DFT results

Cl4 Li1 Y1 [#12]; r2SCAN+D3(BJ); cell volume per atom 25 A^3/atom
Sc2GaAlN4 [P4mm]; LDA; cell volume per atom 10 A^3/atom
L12 TiRh3, uniaxial strain ∥ [111]: +1.5%; HSE06; cell volume per atom 14 A^3/atom [expt.: unstrained TiRh3 (Pm-3m): volume = 13.96 Å³/atom (diffraction)]
Al1 Ga1 Se1 Te2 [#36]; r2SCAN+D3(BJ); cell volume per atom 27 A^3/atom
Al; r2SCAN; cell volume per atom 16 A^3/atom [expt.: volume = 16.41 Å³/atom (diffraction)]
Br2 I1 In1 Sn1 [#12]; r2SCAN; cell volume per atom 39 A^3/atom
Hf1 Ni2 Si2 [#139]; r2SCAN+rVV10; cell volume per atom 13 A^3/atom
S8 Sn1 Ta2 Ti1 [#2]; rVV10; cell volume per atom 22 A^3/atom
HgTa2O6 [Imm2]; PBEsol; cell volume per atom 13 A^3/atom
In1 Se1 [#58]; PET-MAD-S 1.6 (machine-learned potential); cell volume per atom 28 A^3/atom
cubic Na3Sb, +0.75% biaxial strain parallel to (001); LDA; cell volume per atom 24 A^3/atom [expt.: unstrained Na3Sb (P63/mmc): volume = 29.48 Å³/atom (diffraction)]
Ir2 Pt1 Si4 [#166], at 3 GPa; PBEsol; cell volume per atom 15 A^3/atom
delta′-Ti2N, +2% biaxial strain parallel to (001); GFN1-xTB (tight binding); cell volume per atom 12 A^3/atom [expt.: unstrained Ti2N (I41/amd): volume = 12.58 Å³/atom (diffraction)]
Pt1 Ta5 [#65]; HSE12s; cell volume per atom 17 A^3/atom
Mo1 Nb1 Si4 [#123]; PBEsol; cell volume per atom 14 A^3/atom
Cu2 V1 [#71]; vdW-DF-cx; cell volume per atom 12 A^3/atom
tetradymite-type Sb2SeTe2 [#166], at 4 GPa; LDA; cell volume per atom 28 A^3/atom [expt.: Sb2SeTe2 (R-3m) at ambient pressure: volume = 30.32 Å³/atom (302 K, diffraction)]
ZrCoNiSi2 [I-4m2], +2% uniaxial strain along [001]; PBEsol; cell volume per atom 13 A^3/atom
CaAg2In [P4/mmm]; HSE06; cell volume per atom 23 A^3/atom
HfTa2Ru3 [P4/mmm]; PBEsol; cell volume per atom 16 A^3/atom
GaAl2PAs2 [P3m1]; PET-OMat-S (machine-learned potential); cell volume per atom 23 A^3/atom
TiSHBr [R3m]; HSE06+D3; cell volume per atom 16 A^3/atom
Cd4 Hg2 S3 Te3 [#8]; PBEsol; cell volume per atom 29 A^3/atom
Li1 Na1 S1 [#129]; PBEsol+D3(BJ); cell volume per atom 16 A^3/atom
As1 B2 N1 [#115], +1.5% biaxial strain parallel to (001); LDA; cell volume per atom 9 A^3/atom
S2 Sc2 Te1 [#164]; optB88-vdW; cell volume per atom 23 A^3/atom
Cd1 Cs1 F4 Tl1 [#107]; r2SCAN; cell volume per atom 20 A^3/atom
CaNiGeSi2 [I4mm]; PET-OMat-S (machine-learned potential); cell volume per atom 17 A^3/atom
AgZn2AlTe4 [I-42m], at 1.5 GPa; OFR2; cell volume per atom 28 A^3/atom
Na3IF2 [P-3m1]; HSE06; cell volume per atom 19 A^3/atom
ordered ScSi0.5Ge0.5Se3 [#146], -4.5% biaxial strain parallel to (0001); MACE-MPA-0+D3(BJ) (machine-learned potential); cell volume per atom 22 A^3/atom
C1 Sn3 [#44]; HSE06; cell volume per atom 26 A^3/atom